Calculated properties

Formula  Space group  Case  measured  Theory  Remark  Result
ordered Zr3ZnAl0.5In1.5  I4mm, tetragonal  -  -  r2SCAN meta-GGA  -  V/N 20.3 Å^3/atom
As2Li2PbSr  P-3m1, trigonal  -  -  DFT (PBEsol)  -  formation energy per atom -0.69 eV/atom
BeTe  F-43m, cubic  [110]–[001] shear strain: +0.75%  BeTe (F-43m): highest zone-centre phonon 461 cm⁻¹ (film, Raman scattering)  DFT (PBEsol)  without LO-TO splitting  highest optical phonon frequency at Γ 475 1/cm
LiMoOsAl  F-43m  +1.2% biaxial strain in the (001) plane  -  PET-OMat-S (machine-learned potential)  -  lowest zone-centre optic mode frequency (negative when imaginary) 171.9 1/cm
Cu3Sb  I4/mmm, tetragonal  constrained to the Ni3Sb lattice  -  HSE06 hybrid DFT  -  density of states N(E) averaged over approximately EF ± 0.2 eV 0.255 states/eV per atom; Fermi-surface average of vF 8.763 10⁵ m/s
GeH2S  Cm, monoclinic  -  -  HSE06 hybrid DFT  -  calculated smallest direct gap 3.400 eV
ZrTi3Si4  Pm  -  -  SevenNet-l3i5 (machine-learned potential)  -  V/N 15.7 Å^3/atom
As2SiSr  I-42d, tetragonal  -  -  DFT (PBEsol)  doubtful  static dielectric constant ε0 19.1
H6Li2O6Pt  P-3, trigonal  ε_biax = -1.5% in the (0001) plane  -  QSGW  -  calculated smallest direct gap 6.581 eV
Sc2IrCu  Fm-3m  +2.4% biaxial strain in the (110) plane  -  HSE06 hybrid DFT  -  V/N 17.2 Å^3/atom
ordered LaSe0.5S0.5At  Cm, monoclinic  -  -  DD-RSH-CAM  -  calculated electronic band gap 3.53 eV
In3Na3S4Se2  C2/m, monoclinic  -  -  DFT-LDA  doubtful: it includes the strain energy of another functional's geometry  formation energy per atom -0.91 eV/atom
Mn3Nb2Sc  P4/mmm, tetragonal  under 4 GPa  -  r2SCAN meta-GGA  doubtful: the cells may be in different spin or electronic states, so their differences needn't come from the stated change  net spin moment 1.01 μB/atom
C6N4  P21/c  at 2 GPa  -  HSE06+D3(BJ)  -  calculated electronic band gap 2.93 eV
ordered Rb0.5Na0.5LiSe  P4mm, tetragonal  constrained to the RbNaLi2S2 lattice  -  r2SCAN meta-GGA  -  calculated smallest direct gap 2.781 eV
Pd3Zn  Pm-3m  -0.75% biaxial strain in the (001) plane  -  HSE06 hybrid DFT  -  lowest zone-centre optic mode frequency (negative when imaginary) 127.2 1/cm